## tetragonal Tl2HgSnTe4 (space group I-42m)
r²SCANh results
calculated bandgap energy: 0.89 eV

## Ga3AlO6 (space group P-1)
DFT (r2SCAN) results
ε∞ (r2SCAN): 3.55

## tetragonal K3Mg2F7 (space group I4/mmm)
hybrid DFT (HSE06) results
calculated smallest direct gap: 9.20 eV

## tetragonal Cu2InBS4 (space group I-4)
DFT (r2SCAN) results
net magnetic moment μ: 0.00 μB/atom

## orthorhombic Th2ZnGa3 (space group Fmmm)
r²SCAN+rVV10 results
net magnetic moment μ: 0.00 μB/atom

## scheelite-type NdAsO4, carbon dopant on an arsenic site (C_{As})
derived from HSE06, and from the study of a defect (r²SCAN+rVV10, against HSE06's band edges) results
formation energy of ionized C at the VBM: 5.37 eV

## tetragonal MnGaSi (space group P4/nmm)
DFT (r2SCAN) results
average volume per atom: 14.1 Å³ per atom

## cubic Sc3ZrBN3 (space group Pm-3m)
DFT (r2SCAN) results
net magnetic moment μ: 0.00 μB/atom

## Mg2Ni3Si (space group R-3m), (11-20) surface, no spin
r²SCAN+rVV10 results
surface energy γ: 2.21 J m⁻²

## orthorhombic ordered GeSe0.5S0.5 (space group Pmc21)
hybrid DFT (HSE06) results
calculated smallest direct gap: 1.60 eV
calculated E_gap with SO coupling: 1.53 eV
observed: GeSe0.5S0.5 (alloy, Pnma): smallest direct gap 1.38 eV (polarised absorption and photoreflectance), band gap 1.28 eV (optical absorption)

## tetragonal CdBe4Te5 (space group I-4m2), sodium dopant on a cadmium site (Na_{Cd})
r²SCAN+rVV10, against HSE06's band edges results
acceptor level position above Ev: 0.13 eV
ionisation energy of the defect's deepest level with respect to the closer band edge: 0.13 eV

## Bi2OSe2 (space group P4/nmm), scheme: MBD-FI, parts: layers
HSE06+MBD-FI (on r²SCAN+D4's structures) results
HSE06+MBD-FI exfoliation energy: 27.2 meV/Å^2